Simulation summary

HfAgZn2 in F-43m / HSE12 / mean atomic volume: 16.9 Å^3/atom
In3AlAs4 in R3m / SOGGA / mean atomic volume: 26.6 Å^3/atom
TiV5 in P2/m / BEEF-vdW / mean atomic volume: 14.1 Å^3/atom
ordered Ba0.5Ca0.5AuP in C2/m, monoclinic / PET-OMAD-S (machine-learned potential) / mean atomic volume: 22.4 Å^3/atom
lithium orthotantalate in C2/m, monoclinic, +2% biaxial strain in the (001) plane / MACE-MPA-0 (machine-learned potential) / mean atomic volume: 10.0 Å^3/atom [experiment: unstrained Li3TaO4 (C2/c): volume = 9.43 Å³/atom (293 K, diffraction)]
Nb6BiSb in Pm-3, cubic / PBEsol / mean atomic volume: 18.3 Å^3/atom
AlVO4 in F-43m, -2% biaxial strain in the (001) plane / r2SCAN / mean atomic volume: 20.7 Å^3/atom
CuAg in P-6m2, hexagonal / PBEsol / mean atomic volume: 14.2 Å^3/atom